First-principles data

compound; symmetry; system; theory; remark; result; experiment
RbLiPdF6; P312, trigonal; (11-20) slab, 7.9 Å film; HSE12s; -; ionization energy 8.45 eV; -
Sn2Ge3Si3; Amm2, orthorhombic; Al_Sn, 1 in 8; DFT (PBEsol); -; substitution energy 0.20 eV; -
PtPdTe3S; P3m1, trigonal; isolated sheet, 2 layers; rVV10; doubtful; work function 4.68 eV; -
Sn2BiSbSe5; Cm, monoclinic; -; SevenNet-0 (machine-learned potential); -; formation energy -0.36 eV/atom; -
alpha-quartz SiO2; -; Pd_Si, 1 in 18; BEEF-vdW; -; substitution energy 11.15 eV; -
Sc5Co2Ag; Fmmm, orthorhombic; neutral Sc_Co, 32-atom cell; HSE06 hybrid DFT; -; density of states within about 0.4 eV of the Fermi level 0.789 states/eV per atom; -
chalcopyrite ZnSiAs2; I-42d, tetragonal; -; HSE06 hybrid DFT; -; "lattice constant a 5.631 Å; lattice constant c 10.93 Å"; a = 5.61, c = 10.88 Å
Na2MnSiO4; Pc, monoclinic; neutral V_O (site 2 of 4), 32-atom cell, from the pure elements; r2SCAN meta-GGA; -; formation energy 5.70 eV; -
YSc2Al3N6; P-3m1, trigonal; neutral Al_Y, 48-atom cell, from the pure elements; r2SCAN+rVV10; -; formation energy 1.07 eV; -
Nb4VC2N3; P3m1, trigonal; Co_V, 1 in 4; r2SCAN meta-GGA; -; "lattice constant a 2.961 Å; lattice constant c 14.07 Å; mean distance from the doped site to its 6 nearest neighbours 2.219 Å; change in volume per atom 0.064 %"; -
Zr4Fe2Pt2SbAs3; C2; -; r2SCAN meta-GGA; -; volume 18.6 Å³/atom; -
TiTaCr4; F-43m, cubic; Zr_Ti, 1 in 4; r2SCAN+rVV10; -; density of states within about 0.4 eV of the Fermi level 0.673 states/eV per atom; -
AlSnS2; I4/mcm; (100) surface, 15.6 Å film; v2-sregTM; -; density of states within about 0.2 eV of the Fermi level 0.155 states/eV per atom; -
Ga8P2As3Sb3; P3m1, trigonal; -; DFT (PBEsol); -; calculated gap between filled and empty levels 0.000 eV; -
Y4PtGa12; Im-3m; In substituting for Ga (12-fold site), 1 in 24; PET-MAD-S 1.6 (machine-learned potential); -; substitution energy 0.41 eV; -
ZrAgAl; P-6m2, hexagonal; (11-20) slab, 4.5 Å film; SevenNet-0 (machine-learned potential); -; surface energy 1.37 J/m2; -
La3AuGa3Ge2; P31m; Hg substituting for Au, 1 in 6; r2SCAN+rVV10; -; substitution energy 0.91 eV; -
Pd2Au3In2; -; thin (100)-oriented layer, about 9 Å thick (on the ordered crystal's own axes); DFT (PBEsol); -; "lattice constant a 4.134 Å; lattice constant b 6.750 Å; mean distance to the nearest neighbour 2.723 Å; height between the outermost atoms 7.463 Å"; -
LuBiO4; I4_1/a, tetragonal; -; BLYP+U; doubtful; hole mass (harmonic mean over directions) 3.157 m_e; -
Mg2Cd4S3Se3; P3m1, trigonal; neutral O_i, 36-atom cell, from the pure elements; r2SCAN+D4; -; formation energy -0.41 eV; -
SrIn2SnO6; R-3; (11-20) surface, 8.3 Å film; HSE06 hybrid DFT; -; ionization energy 7.34 eV; -
Ag5Cu3; P-4m2, tetragonal; -; EV93; -; density of states within about 0.4 eV of the Fermi level 0.289 states/eV per atom; -
Rh3In; Pmmn, orthorhombic; -; optB88-vdW; -; calculated band gap 0.00 eV; -
RbKMgH4; I4mm; -; PET-MAD-S 1.6 (machine-learned potential); without LO-TO splitting; highest zone-center phonon frequency 1083 cm-1; -
PtAg2Cu4; R3m, rhombohedral; (11-20) slab, 6.8 Å film; N12; doubtful: it includes the strain energy of another functional's geometry; surface energy 1.41 J/m2; -
La2Y3LuO9; P3m1, trigonal; neutral Lu_Y (site 2 of 3), 45-atom cell, from the pure elements; r2SCAN meta-GGA; -; formation energy 0.21 eV; -
Sc4Te4Se; C2/m, monoclinic; -; r2SCAN meta-GGA; -; "lattice constant a 13.55 Å; lattice constant b 4.057 Å; lattice constant c 10.02 Å"; -
Si7C; Cm, monoclinic; P_C (site 2 of 2), 1 in 4; r2SCAN meta-GGA; -; "lattice constant a 13.69 Å; lattice constant b 3.734 Å; lattice constant c 12.64 Å; mean distance from the doped site to its 4 nearest neighbours 2.373 Å; change in volume per atom 3.507 %"; -
WMoS2Te2; P-3m1, trigonal; neutral V_Te (site 2 of 2), 48-atom cell, from the pure elements; optB88-vdW; doubtful: it includes the strain energy of another functional's geometry; formation energy 1.53 eV; -
Co3Pt2Al; P4/mmm, tetragonal; (110) slab, 7.6 Å film; MACE-MPA-0 (machine-learned potential); -; surface energy 1.96 J/m2; -
AgPt3AlGa; Pmc2_1, orthorhombic; -; SevenNet-l3i5 (machine-learned potential); -; "shear modulus (Hill average) 33.25 GPa; Young's modulus (Hill average) 93.55 GPa; highest zone-centre vibration of the computed cell 390.2 cm⁻¹; Poisson's ratio (Hill average) 0.407; longitudinal speed of sound in a polycrystal 3.887 km/s; transverse speed of sound in a polycrystal 1.541 km/s"; -
CaCu2Al; R3m, rhombohedral; (11-20) slab, 8.3 Å film; HSE06 hybrid DFT; -; density of states within about 0.2 eV of the Fermi level 0.502 states/eV per atom; -